First-principles data

We ran HSE06 on Mg3Au2In (P4/mmm, no. 123) and found that its cell volume per atom is 19 Å^3/atom.
We ran HSEsol on Ba2AlBiO6 (Fm-3m, no. 225) and found that its cell volume per atom is 13 Å^3/atom.
We ran PET-OMat-S (machine-learned potential) on Sn2SiGe2 (R3m) (at 4 GPa) and found that its softest optical mode frequency at q = 0 (negative if unstable) is 23.40 cm-1.
We ran HSE06+BSE on CsNa2SbS4 (I-42m, no. 121) and found that its E_b^exc of the direct-exciton ground state is 1.350 eV and its E_opt (first bright exciton) is 2.729 eV.
When Sc2Te3 (scandium(III) telluride) (C2/c, no. 15) is calculated with PET-OMAD-S (machine-learned potential), the cell volume per atom is 29 Å^3/atom. Measurements on Sc2Te3 (Fddd) find a volume of 29.41 Å³/atom (298 K, diffraction).
When ZrNbAl (I4/mmm, no. 139) is calculated with PBEsol+DMFT, the max. long-lived d moment (PM state) is 0.103 Bohr magnetons, the largest instantaneous d-shell moment m_inst is 1.745 Bohr magnetons and the m*/m_band is 1.056.
When Ru3Zn (Pmmm, no. 47) is calculated with HISS, the softest optical mode frequency at q = 0 (negative if unstable) is 119.8 cm-1.
When FeNi4 (I4/m, no. 87) is calculated with PBEsol, the net magnetization is 1.0 μB/atom. When Fe0.2Ni0.8 (alloy, Fm-3m) is measured, the saturation moment per atom is 1.06 μB (magnetization below 5 K).
We ran HSE06+D3(BJ) on ZrSn2S5Se (P3m1, no. 156) and found that its softest optical mode frequency at q = 0 (negative if unstable) is 26.67 cm-1.
When Sr4NiPtCu2P4 (Imm2) (+2% biaxial strain in the (001) plane, other dimensions held) is calculated with HSE06, the computed E_gap is 0.0 eV.
We ran PET-OMat-S (machine-learned potential) on ErSc3In2N6 (P3m1, no. 156) (remark: without LO-TO splitting) and found that its highest optical phonon frequency at Γ is 608 cm-1.
We ran r2SCAN+D3(BJ) on Zr2PtS3Se3 (P3m1, no. 156) and found that its direction-averaged hole mass m_h (harmonic mean) is 0.987 m₀.